{"formula": "Si1 Sn1", "sg": "R-3m, No. 166", "xc": "PBE+D3", "volume [Å³ per atom]": 27.7}
{"formula": "Ge1 H2 Sn1 V2", "sg": "Pmm2, No. 25", "xc": "PET-OMat-S (machine-learned potential)", "volume [Å³ per atom]": 11.7}
{"formula": "TiMoCo4", "sg": "Pmma", "xc": "GGA-PBEsol", "volume [Å³ per atom]": 11.7}
{"formula": "Mo1 N2 Ti1", "sg": "P63/mmc, No. 194", "xc": "GGA-PBE", "volume [Å³ per atom]": 9.9}
{"formula": "Co1 La2 O6 Ti1", "sg": "Fm-3m, No. 225", "xc": "GGA-PBEsol", "volume [Å³ per atom]": 11.4}
{"formula": "MgFe6Ge6", "sg": "P6/mmm", "expt.": "volume = 13.76 Å³/atom (diffraction)", "xc": "GGA-PBE", "volume [Å³ per atom]": 13.6}
{"formula": "Bi2 Th1", "sg": "P4/nmm, No. 129", "case": "P = 2 GPa", "expt.": "Bi2 Th1 (P4/nmm) at ambient pressure: volume = 31.27 Å³/atom (diffraction)", "xc": "r²SCAN", "volume [Å³ per atom]": 31.3}
{"formula": "Si1 Sn1 Ta1 Zr1", "sg": "Pmmm, No. 47", "case": "P = 12 GPa", "xc": "PET-OMAD-S (machine-learned potential)", "volume [Å³ per atom]": 17.2}
{"formula": "O9 Se1 Te2", "sg": "P-3m1, No. 164", "xc": "GGA-PBE", "remark": "doubtful", "volume [Å³ per atom]": 13.6}
{"formula": "Al1 Ga2 Sb3", "sg": "Imm2, No. 44", "case": "-2% axial strain in the [100] direction", "xc": "GGA-PBEsol", "volume [Å³ per atom]": 28.5}
{"formula": "antifluorite dimagnesium carbide", "case": "-2.4% axial strain in the [001] direction", "xc": "GGA-PBEsol", "volume [Å³ per atom]": 13.0}
{"formula": "Al1 B1 P1 Sb1", "sg": "P3m1, No. 156", "case": "P = 4 GPa", "xc": "GGA-PBEsol", "volume [Å³ per atom]": 18.5}
{"formula": "Nb3 O8 W1", "sg": "Cmmm, No. 65", "xc": "GGA-PBEsol", "volume [Å³ per atom]": 11.5}
{"formula": "SrCaTi2O6", "sg": "P4mm", "case": "+1.2% biaxial strain in the (001) plane", "xc": "rigid-ion Morse (force field)", "remark": "doubtful", "volume [Å³ per atom]": 11.9}
{"formula": "monoclinic lithium metatitanate", "expt.": "volume = 8.86 Å³/atom (diffraction)", "xc": "GGA-PBE", "volume [Å³ per atom]": 9.0}
{"formula": "MoC2", "sg": "P6222", "xc": "AM05", "volume [Å³ per atom]": 8.5}
{"formula": "Fe2 Ge1 Si1", "sg": "P-6m2, No. 187", "case": "+3% equibiaxial strain in (0001)", "xc": "GGA-PBEsol", "volume [Å³ per atom]": 13.7}
{"formula": "Mo1 S2 Te2 W1", "sg": "P-6m2, No. 187", "case": "+1.6% equibiaxial strain in (0001)", "xc": "rVV10", "volume [Å³ per atom]": 22.8}
{"formula": "NiFe", "sg": "Pm-3m", "expt.": "NiFe (P4/mmm): volume = 11.49 Å³/atom (diffraction)", "xc": "GGA-PBE", "volume [Å³ per atom]": 11.6}
{"formula": "Al2 La1 O6 Y1", "sg": "R32, No. 155", "case": "+1.5% equibiaxial strain in (10-10)", "xc": "r²SCAN", "volume [Å³ per atom]": 10.8}
{"formula": "iridium monosilicide", "sg": "P213, No. 198", "expt.": "IrSi (Pnma): volume = 13.99 Å³/atom (diffraction)", "xc": "GGA-PBE", "volume [Å³ per atom]": 13.6}
{"formula": "Hg2 S1 Se1", "sg": "P3m1, No. 156", "xc": "PET-OMat-S (machine-learned potential)", "volume [Å³ per atom]": 28.9}
{"formula": "TiGeO4", "sg": "Cmmm", "xc": "RPBE", "volume [Å³ per atom]": 10.5}
{"formula": "Cd5 Se1 Te4", "sg": "R3m, No. 160", "case": "-1.6% equibiaxial strain in (0001)", "xc": "GGA-PBEsol", "volume [Å³ per atom]": 32.4}